Computed values

We ran r²SCAN on substitutional Sn on the B site (Sn_B) in c-boron nitride and found that its Bader charge of the Sn atom in charge state +1 is 2.23 e.
When an O atom (bonded to 2 In, 1 Ga and 1 Zn; 3.29 Å from the defect) at an O vacancy (charge 0; the missing O was bonded to 2 In and 1 Zn; nearest metals In at 1.7 Å, Zn at 1.8 Å, In at 1.9 Å, In at 3.3 Å and Zn at 3.3 Å) in amorphous mixed oxide of indium, gallium and zinc in the atomic proportions 3:1:1 is calculated with r²SCAN (remark: not checked against measurements; a learned potential made the glass; it may ionize in a larger cell; includes a lasting rearrangement of the glass; with the core hole its sign may differ), the O 1s binding energy shift in the initial-state approximation, relative to the O mean in the pristine film is -0.41 eV and the initial-state O 1s core-level shift (CLS) from the same atom's binding energy in the pristine structure is -0.29 eV.
We ran DD-RSH-CAM on substitutional Nb on the Si site (Nb_Si) in zirconium silicate (ZrSiO4) [I4_1/amd] and found that its shortest Nb–O bond length, q = +1 is 1.79 Å, its off-center displacement of Nb (charge state +1) is 0.00 Å, its shortest Nb–O bond length, q = 0 is 1.86 Å, its off-center displacement of Nb (charge state 0) is 0.00 Å, its shortest Nb–O bond length, q = -1 is 1.93 Å and its off-center displacement of Nb (charge state -1) is 0.00 Å.
We ran scalar-relativistic r²SCAN on the Kr + Hf system (two neutral atoms in free space) (lowest electronic state found, interaction energy divided by the bare nuclear Coulomb repulsion) (remark: not checked against measurements; lacks spin-orbit coupling, which matters here) and found that its Coulomb screening factor for atoms 1.8 Å apart is 0.000478, its Coulomb screening factor for atoms 2 Å apart is 0.000254, its Coulomb screening factor for atoms 2.2 Å apart is 0.000136, its Coulomb screening factor for atoms 2.4 Å apart is 7.54e-05, its Coulomb screening factor for atoms 2.6 Å apart is 4.41e-05 and its Coulomb screening factor for atoms 2.8 Å apart is 2.59e-05.
When the intermediate in the aqueous cleavage of the Si-F bond of Si(OH)2F-F by OH⁻ (3 further explicit waters, etchant at 1 mol/L, associative path; at this point: adduct) is calculated with B3LYP-D4/C-PCM, the d(Si–F) for the bond to the leaving group is 1.738 Å.
When MoCl5 adsorbed on a full inhibitor layer of butanethiol (bound by BuSH → C4H9S* + ½ H2; 5.9 per nm²) on bare Mo(110) (1.54 nm² cell) is calculated with transition-state theory on optB88-vdW//r²SCAN+rVV10 (remark: not checked against measurements; each molecule is taken to wait as the bound ion; it binds more strongly between the inhibitors; the adsorbed precursor is ionized, so this holds only at about one per cell; with estimated vibrations), the Arrhenius Ea for molecular desorption at 400 °C is 1.38 eV, the log10[k_des,mol (s⁻¹)] at 250 °C is 3.5, the log10[k_des,mol (s⁻¹)] at 400 °C is 6.5 and the log10[k_des,mol (s⁻¹)] at 550 °C is 8.4.
When O⁻ production by DEA to gas-phase OsO2F2 with OsOF2 as the neutral fragment is calculated with ωB97M-V//ωB97X-D3(BJ) (remark: not checked against measurements), the thermodynamic energy threshold E_thr at 0 K is 2.96 eV.
When ruthenium aluminide (RuAl) [Pm-3m] (CsCl-type) is calculated with r²SCAN, the V/N is 13.3 Å3/atom. When it is measured, the volume is 13.39 Å³/atom (diffraction).
When the reaction Si-H* + Ru(tmm)(CO)3 → Si-Ru(CO)3(tmm·H)* (Ru(tmm)(CO)3 = tricarbonyl(trimethylenemethane)ruthenium) on silicon (100) surface, 2×1 dimer reconstruction, with one hydrogen atom on each dimer atom (supercell area 1.18 nm², p_gas = 10 Pa) is calculated with transition-state theory on optB88-vdW//r²SCAN+rVV10 (remark: r2SCAN+rVV10 missed its lab check on sticking probabilities; from a constrained structure, not a true saddle; the product can fall back, so it assumes a further step that takes 1 s; with estimated vibrations), the log10 of the net rate per site in s⁻¹ at 150 °C, for this reaction in the absence of competing ones is -12.2, the log10 of the net rate per site in s⁻¹ at 250 °C, for this reaction in the absence of competing ones is -9.7, the log10 of the net rate per site in s⁻¹ at 350 °C, for this reaction in the absence of competing ones is -8.9 and the log10 of the net rate per site in s⁻¹ at 450 °C, for this reaction in the absence of competing ones is -9.5.
We ran RPBE//rev-vdW-DF2 on atomic H on Cp-precovered Rh(111) (2.5 Cp/nm²) (1.57 nm² surface supercell) (remark: the same calculation in rev-vdW-DF2 missed its lab check on clean surfaces) and found that its E_f [reference species: H2(g)] is -0.27 eV.
When one HCl molecule in carbon-doped oxide (SiCOH) with two CH3 for every three Si (amorphous Si27C18O45H54 model) is calculated with PBE0-D3(BJ) on r²SCAN+rVV10 geometries (remark: not checked against measurements; the glass is a bond-switching model), the energy of solution at the energetically preferred site (w.r.t. the free gas, negative means bound, median of 5 model cells) is -0.42 eV.
We ran PBE0-D3(BJ)//ωB97X-D3(BJ) on the gas-phase dissociative electron attachment e⁻ + SiMe2(OMe)2 → SiMe2(OMe) + OCH3⁻ (remark: not checked against measurements) and found that its thermodynamic energy threshold E_thr at 0 K is 3.50 eV.
We ran rev-vdW-DF2 on the surface reaction cyclo[CH(SiCl2)CHCHCHCH](ads) → cyclo[CH(SiCl)CHCHCHCH](ads) + Cl(ads) on NiSi(111) with mixed Ni/Si termination and found that its stretched Si-Cl bond length in the TS geometry (bond breaking) is 3.17 Å, its imaginary frequency of the transition state (magnitude, rigid slab) is 39 cm⁻¹, its q_Bader(ads) at the TS is -1.47 e and its zero-point energy contribution to the forward activation barrier is 0.00 eV.
When the gas-phase ion-pair process e⁻ + PCl2(SH) → PCl2⁺ + SH⁻ + e⁻ is calculated with PBE0-D3(BJ)//ωB97X-D3(BJ) (remark: not checked against measurements), the thermodynamic energy threshold E_thr at 0 K is 9.12 eV.
When one Ne atom in hydrogenated amorphous carbon with 36 atomic percent hydrogen (simulated as C96H54) (lowest-energy solute site in one amorphous cell, centred 2.61 Å from the nearest atom of the solute-free host, minimum solute–host separation r(Ne–H) = 2.61 Å) is calculated with r²SCAN+rVV10 (remark: not checked against measurements; the glass is a bond-switching model), the solution energy (relative to the free gas, negative if bound) is -0.16 eV and the ZPE term in the dissolution energy is 0.01 eV.
When polar orthorhombic (Pca21) Hf0.5Zr0.5O2 with Ba on 6.25% of the cation sites and compensating vacancies on 3.12% of the O sites ((111) layer biaxially strained by -2%, one Hf15Zr15Ba2O62 quasirandom cell, no configurational averaging) is calculated with r²SCAN+rVV10 (remark: not checked against measurements), the one third of the trace of the static dielectric tensor at fixed strain is 22.9, the film k value (static, out-of-plane, fixed strain) is 25.4, the average high-frequency dielectric constant ε∞ is 4.85, the ε11^S (static, a = long axis) is 20.2, the static dielectric tensor component ε22 at constant strain is 21.8 and the static dielectric constant parallel to the polarization axis c at constant strain is 26.7.
We ran r²SCAN on Ar trapped at a vacancy of Al in nickel monoaluminide (NiAl) [Pm-3m] (Ar with 8 Ni and 6 Al neighbors, including vacancy formation, chemical potentials from gaseous Ar and pure Al) (remark: not checked against measurements) and found that its solution energy E_sol excluding zero-point energy is 8.58 eV and its ZPE-corrected solution energy is 8.61 eV.
We ran HSE on substitutional As on the Hf site (As_Hf) in m-hafnium oxide (charge -2, spin 1/2, about C1 symmetry, nucleus: O with 3 Hf at 2.04 to 2.14 Å, 2.86 Å from the atom with the most spin) (remark: this charge is never the stable one) and found that its ¹⁷O hyperfine coupling (Axx + Ayy + Azz)/3 is -13.4 MHz, its anisotropic ¹⁷O hyperfine coupling constant b (A∥ = a + 2b) is -1.41 MHz, its ¹⁷O quadrupole coupling constant is 0.89 MHz, its ηQ is 0.88, its ∫(ρ↑ − ρ↓) dV over the atom's Voronoi cell is 0.016 electrons and its integrated s spin density inside the atomic PAW sphere is 0.001 electrons.
When a vacancy on O's site in α-gallium oxide (charge state +2, free-carrier scattering neglected, defect concentration 1 × 10²⁰ cm⁻³, T = 300 K, RTA) is calculated with r²SCAN + T-matrix and Boltzmann transport (remark: this method missed its lab check on dopants that give free carriers; the defect's scattering is probably a little low; the change in the bonds probably reaches beyond the atoms calculated; a lower structure may have been missed; this charge state may not be the stable one), the phonon frequency at 50% thermal conductivity accumulation is 2.5 THz and the phonon mean free path Λ corresponding to a normalized cumulative thermal conductivity of 50% is 59 nm.
We ran scalar-relativistic Hartree-Fock on the He + Xe system (two neutral atoms in free space) (spin-polarized (unrestricted), lowest state found) (remark: unlike r2SCAN's) and found that its 2M_S at R = 0.125 Å is 0.00, its 2M_S at R = 0.35 Å is 2 and its 2M_S at R = 0.45 Å is 2.
When a single Cu adatom on Ta(110) with Pb in a quarter of its top layer is calculated with transition-state theory on PBEsol with r²SCAN+rVV10's prefactor (remark: not checked against measurements; the added element's arrangement is assumed), the hopping rate per path in the easiest direction at 25 °C is 0.0048 s⁻¹, the hopping rate per path in the easiest direction at 100 °C is 4.5 s⁻¹, the hopping rate per path in the easiest direction at 250 °C is 11000 s⁻¹ and the hopping rate per path in the easiest direction at 400 °C is 800000 s⁻¹.
We ran r²SCAN+rVV10 on cleavage on the (0001) plane of tungsten diselenide (WSe2) [P6_3/mmc] (2H polytype, cleavage across the 3.25 Å gap between adjacent Se planes) and found that its cohesive stress at a rigid separation of 1.05 Å is 1.54 GPa, its cohesive stress at a rigid separation of 1.4 Å is 1.25 GPa, its cohesive stress at a rigid separation of 1.9 Å is 0.86 GPa, its cohesive stress at a rigid separation of 2.6 Å is 0.50 GPa and its cohesive stress at a rigid separation of 3.6 Å is 0.26 GPa.
We ran GGA-PBEsol on the anatase polymorph of TiO2 doped substitutionally with 2 Y (for Ti) and interstitially with 2 Li per 8 formula units (lowest-energy configuration found, relaxed to zero stress, space group P-1) (remark: not checked against measurements; the anatase cell is partly reconstructed) and found that its frequency of the lowest optical mode at Γ in the 26-atom cell without LO-TO splitting is 62 cm⁻¹ and its max. optical phonon freq. at Γ (26-atom cell, no NAC) is 846 cm⁻¹.
When the aqueous cleavage of the Si-Si bond of SiH3-SiH3 (a cluster model of silicon) by F⁻ (3 added explicit waters, c(etchant) = 1 mol/L, along the associative path) is calculated with ωB97M-V/SMD//B3LYP-D4 (remark: this method missed its lab check; no saddle was found, so a constrained structure stands in for it), the ΔG(isolated reactants → TS3) at 25 °C with the Si-O bond forming in TS3 is 85.1 kJ/mol.